Simulation summary

HfZrRh2 (Cmcm) by r2SCAN meta-GGA -> mean atomic volume 17.8 Å^3/atom
HgP (C2/m, #12) by rev-vdW-DF2 -> mean atomic volume 24.1 Å^3/atom
GaSi3C3N (Pm, #6) by r2SCAN meta-GGA -> mean atomic volume 10.5 Å^3/atom
LiAlCl4 (P-42c) by r2SCAN meta-GGA -> mean atomic volume 26.5 Å^3/atom; vs expt.: LiAlCl4 (P21/c): volume 24.63 Å³/atom (diffraction)
Ta2N3 (P2_1/m, #11) by OFR2 -> mean atomic volume 9.9 Å^3/atom
Ga2Si2O7 (C2/c) by r2SCAN+rVV10 -> mean atomic volume 10.9 Å^3/atom
Ta2MgN4 (Cmcm, #63) by HSE06 hybrid DFT -> mean atomic volume 11.0 Å^3/atom
Au2LiSi (Pnma, #62) by r2SCAN meta-GGA -> mean atomic volume 17.2 Å^3/atom